- alpha-Zr, (10-10) biaxial strain, ε<sub>∥</sub> = +3%, ε<sub>⊥</sub> = 0: LDA average DOS within approximately ±0.2 eV of the Fermi level 1.151 states/eV per atom, mean magnitude of the group velocity on the Fermi surface 3.049 10⁵ m/s
- bismuth sulfide Bi<sub>2</sub>S<sub>3</sub>, freestanding sheet, both in-plane lattice constants changed by +1.2%: HSE06@PBE computed minimum direct energy gap 1.997 eV
- zirconium titanium vanadium carbide ZrTi<sub>2</sub>VC<sub>4</sub> [Pmmm, orthorhombic], biaxially strained by -1.2% in the (001) plane: GGA-PBEsol average DOS within approximately ±0.2 eV of the Fermi level 0.313 states/eV per atom
- vanadium molybdenum nitride VMoN<sub>2</sub> [P-6m2, hexagonal]: PET-OMat-S (machine-learned potential) cell volume per atom 9.5 A^3/atom
- potassium tantalum oxide KTaO<sub>3</sub> [Cmcm, orthorhombic]: r2SCAN+rVV10 (remark: doubtful: it includes the strain energy of another functional's geometry) heat of formation -2.68 eV/atom [experimental value: KTaO3 (perovskite, Pm-3m): formation enthalpy -1408 kJ/mol (powder, calorimetry)]
- ruthenium cobalt nickel silicide RuCo<sub>2</sub>NiSi<sub>8</sub> [Cmmm, orthorhombic]: LAK average DOS within approximately ±0.4 eV of the Fermi level 0.299 states/eV per atom
- Zr<sub>3</sub>Ge<sub>3</sub>N<sub>8</sub> [R3, rhombohedral], biaxially strained by -2% in the (0001) plane: r²SCAN a-axis lattice constant 9.313 Å, c lattice constant 6.939 Å, ρ<sub>calc</sub> 5.770 g cm⁻³, mean NN distance 1.889 Å, shortest bond length from Zr to its first coordination sphere 2.009 Å, longest Zr–neighbour distance in the first coordination sphere 2.219 Å
- gold bismuth oxide AuBiO<sub>2</sub> [P3m1, trigonal]: LAK m<sub>h</sub>* (harmonic average over directions) 1.256 m0
- Ba<sub>2</sub>Sn<sub>2</sub>Se<sub>3</sub>Te<sub>3</sub> [Cm, monoclinic]: GGA-PBE average DOS within approximately ±0.2 eV of the Fermi level 0.130 states/eV per atom
- gadolinium rhodium silicide GdRh<sub>3</sub>Si<sub>7</sub> [R-3c, rhombohedral]: PBE+U total magnetic moment per atom 0.00 μB/atom
- Al<sub>3</sub>GaSb<sub>2</sub>As<sub>2</sub> [Fmm2, orthorhombic], biaxially strained by -0.8% in the (001) plane: MACE-MPA-0 (machine-learned potential) E<sub>strained</sub> − E<sub>unstrained</sub> 0.795 meV atom⁻¹, average in-plane stress (tensile positive) -0.601 GPa
- fcc Pt: r²SCAN cell volume per atom 15.4 A^3/atom [experimental value: volume 15.09 Å³/atom (diffraction)]